Simulation summary

r2SCAN+rVV10 gives MoSn$_{4}$C$_{5}$ (space group P3m1) a volume of 15.4 Å³ per atom.
WC predicts that B4P3As (space group P3m1) (remark: doubtful: it includes the strain energy of another functional's geometry) has a heat of formation of -0.32 eV atom⁻¹.
PBEsol+SOC predicts that hexagonal FeGe (space group P6/mmm) has a density of states within about 0.2 eV of the Fermi energy of 0.834 states/eV per atom, a maximum local spin moment of 1.466 Bohr magnetons and a maximum absolute local orbital moment of 0.046 Bohr magnetons. In experiments on FeGe (P6/mmm), the ordered moment is 1.6 μB (single crystal, for Fe, 4.2 K, single-crystal neutron diffraction).
rVV10 predicts that VW3S7Te (space group P3m1) (remark: without LO-TO splitting) has a top zone-centre optical mode of 408 1/cm.
DFT-PBEsol predicts that Sn3SbO4F3 (space group R3) has a heat of formation of -1.66 eV atom⁻¹.
LMBJ gives CsSr2BiO5 (space group Immm) (remark: doubtful) a hole eff. mass (directional harmonic avg.) of 4.015 m_e.
DFT-PBEsol gives MgAu$_{2}$Ga (space group Fm$\bar{3}$m) (+0.8% (001) biaxial strain) a density of states within about 0.2 eV of the Fermi energy of 0.283 states/eV per atom and a mean carrier speed at the Fermi energy of 11.10 10⁵ m/s.
MACE-MPA-0 (machine-learned potential) gives NaBiPb2O6 (space group P4mm) a volume of 16.9 Å³ per atom.
hybrid DFT (HSE06) predicts that ScNi2Si3 (space group I4/mmm) has a computed energy band gap of 0.00 eV.
HISS predicts that MgCdSe2 (space group P4/mmm) has a computed energy band gap of 0.73 eV.
HSE12 gives CClF$_{3}$ (space group Cmc2$_{1}$) (at a pressure of 2 GPa) a computed E$_{g}$ (direct) of 9.312 eV.
DFT (r2SCAN) gives SrGaB$_{2}$O$_{6}$ (space group R$\bar{3}$) a volume of 11.4 Å³ per atom.